DFT results

Crystal, Space group, Case, Method, Remark, Result, measured
monoclinic SnSiO4, "C2, no. 5", -, optB88-vdW, -, volume 16.6 Å3/atom, -
hexagonal close-packed Y, -, +1.2% biaxial strain in the (0001) plane, PET-OMat-S (machine-learned potential), -, energy difference ΔE with respect to the unstrained lattice 1.866 meV atom⁻¹; direction-averaged in-plane stress σ_ip (positive for tension) 0.768 GPa, -
orthorhombic WMoN2, "Pmm2, no. 25", "-3% biaxial strain in the (100) plane, other dimensions held", PBE, -, average distance from each atom to its closest neighbor 2.134 Å; shortest N nearest-neighbour distance 2.114 Å; longest N–neighbour distance in the first coordination sphere 2.163 Å, -
orthorhombic MnZn3SeTe3, "Amm2, no. 38", -, BLYP, -, hole effective mass m_h* harmonically averaged over directions 0.224 m₀; largest local magnetic moment (spin contribution) 4.187 μB, -
V2HfCN2, I4/mmm, -, PBEsol, -, "ρ 9.064 g cm⁻³; average distance from each atom to its closest neighbor 2.047 Å; lattice parameter a 3.059 Å; cell length c 12.54 Å; ⟨d_NN⟩ (V site, 6-fold coordination) 2.126 Å", -
monoclinic Hf2Ta3O10, "C2/m, no. 12", -, LAK, -, D(E) averaged from about 0.4 eV below to about 0.4 eV above E_F 0.464 states/eV per atom, -
SbFeO3, R3c, -, PBE+U, -, E_form -1.67 eV per atom, -
wurtzite InSb, -, "+3.6% biaxial strain in the (11-20) plane, other dimensions held", PET-OMAD-S+D3(BJ) (machine-learned potential), without LO-TO splitting, highest optical phonon frequency at Γ 166 cm⁻¹, "unstrained InSb (zinc blende, F-43m): highest zone-centre phonon = 180 cm⁻¹ (Raman spectroscopy)"
orthorhombic AgCuO, "Cmcm, no. 63", "+3% biaxial strain in the (100) plane, other dimensions held", PBEsol, -, calculated E_g 0.77 eV, -
tetragonal CdIn2S4, "I-4, no. 82", -, r²SCAN, -, bulk modulus K 32 GPa, "CdIn2S4 (Fd-3m): bulk modulus = 78 GPa (powder, high-pressure X-ray diffraction)"
HfZrO4, Pc, -0.8% biaxial strain in the (001) plane, PET-OMAD-S (machine-learned potential), -, frequency of the lowest Γ-point optical mode (negative values denote imaginary frequencies) 115.6 cm⁻¹, -
tetragonal KNaLi2Se2, "P4mm, no. 99", -, PET-OMat-S (machine-learned potential), -, Voigt–Reuss–Hill shear modulus 13.21 GPa; Hill-averaged Young's modulus 33.20 GPa; elastic stiffness coefficient c11 53.59 GPa; elastic stiffness coefficient c12 7.73 GPa; elastic stiffness coefficient c13 17.61 GPa; elastic stiffness coefficient c33 23.01 GPa, -
Hg2Zn5S6Se, R3m, "-2.25% biaxial strain in the (0001) plane, other dimensions held", MACE-MPA-0 (machine-learned potential), -, energy difference ΔE with respect to the unstrained lattice 9.932 meV atom⁻¹; direction-averaged in-plane stress σ_ip (positive for tension) -3.337 GPa, -
monoclinic Ga3PAsSb, "Cm, no. 8", -, PBE+D3(BJ), -, effective mass of electrons 0.05 m₀, -
rock-salt SrO, Fm-3m, +1% uniaxial strain along [001], HSE06@PBE, -, calculated E_g^dir 5.065 eV, "unstrained SrO (NaCl type, Fm-3m): smallest direct gap = 5.79 eV (single crystal, 2 K, direct gap at X point)"
Cu4AlGa3O8, P-3m1, -1.2% biaxial strain in the (0001) plane, PET-OMAD-S (machine-learned potential), -, volume 10.5 Å3/atom, -
In4O4SeS, P-6m2, +1% biaxial strain in the (0001) plane, PBE0, -, calculated E_g 0.75 eV, -
orthorhombic In4GaSb5, "Imm2, no. 44", -, PBE, doubtful: it includes the strain energy of another functional's geometry, E_form -0.13 eV per atom, -
Sb2RhCoO6, P4mm, -, r²SCAN+rVV10, doubtful: it includes the strain energy of another functional's geometry, E_form -1.02 eV per atom, -
Na2Pb2Cl3I3, P-4m2, at 2 GPa, r²SCAN, -, calculated E_g^dir 2.372 eV, -
rutile SnO2, "P42/mnm, no. 136", +1.5% uniaxial strain along [001], PBE, -, lattice parameter a 4.806 Å; cell length c 3.291 Å; ρ 6.585 g cm⁻³; average distance from each atom to its closest neighbor 2.086 Å; shortest O nearest-neighbour distance 2.086 Å; longest O–neighbour distance in the first coordination sphere 2.105 Å, "unstrained SnO2 (cassiterite, P42/mnm): a = 4.738, c = 3.187 Å, density = 7 g/cm³ (synthetic)"
tetragonal SrSnTi2O6, "P4/mmm, no. 123", at 8 GPa, HSE06, -, calculated E_g 2.47 eV, -
monoclinic Ag2PbO2, "C2/c, no. 15", -1.5% biaxial strain in the (001) plane, PBE, -, volume 18.4 Å3/atom, unstrained Ag2PbO2 (C2/c): volume = 17.30 Å³/atom (diffraction)
hexagonal Y2OTe2, "P-6m2, no. 187", -, HSE06, -, calculated E_g^dir 1.639 eV, -